LuAt3 [Cmcm]
functional: r2SCAN+D3(BJ)
average volume per atom: 42.2 Å^3/atom

PbZnBr2I2 [C2/m]
functional: r2SCAN+D3(BJ)
average volume per atom: 33.7 Å^3/atom

Cr3Si-type Ti3Pt, +2% isotropic strain within the (111) plane
functional: DFT-HSE06
average volume per atom: 16.0 Å^3/atom
experiment: unstrained Ti3Pt (Pm-3n): volume = 15.91 Å³/atom (diffraction)

Si7C [I-42m], pressure: 5 GPa
functional: DFT-PBEsol
average volume per atom: 16.4 Å^3/atom

Zr2CN [P3m1]
functional: DFT-r2SCAN
average volume per atom: 12.6 Å^3/atom

Ti4IrAg [P4/mmm], pressure: 4 GPa
functional: DFT-HSE06
average volume per atom: 15.8 Å^3/atom

BaGa5 [P6/mmm]
functional: DFT-HSE06
average volume per atom: 22.7 Å^3/atom

CrSi2 [P6422]
functional: DFT-PBEsol
average volume per atom: 11.6 Å^3/atom
experiment: volume = 12.02 Å³/atom (diffraction)